Benchmark for LaPd2Si2 (I4/mmm)

Superconducting temperature
- calculated, r2SCAN meta-GGA: 0.32 K
- calculated, r²SCAN, by McMillan's formula: 0.37 K
- calculated, r²SCAN, by Allen and Dynes formula: 0.38 K
- expt.: 0.39 K